Simulation summary

- orthorhombic Ca2MgAsSb in Cmc21: PBEsol lowest optical phonon frequency at Γ (imaginary shown as negative) 61.54 1/cm
- tetragonal NaH2N in P-421m, -1.5% biaxial strain in the (001) plane, other dimensions held: PET-OMat-S+D3(BJ) (machine-learned potential) (remark: without LO-TO splitting) top zone-centre optical mode 3301 1/cm; vs measured: unstrained NaH2N (Fddd): highest zone-centre phonon = 3258 cm⁻¹ (powder, 295 K, Raman spectroscopy)
- cubic K2CaZnF6 in Fm-3m: HSE06 formation energy from the elements -3.13 eV per atom
- Al2PSb in P3m1, +3% uniaxial strain along [11-20]: HSE06 calculated bandgap energy 0.70 eV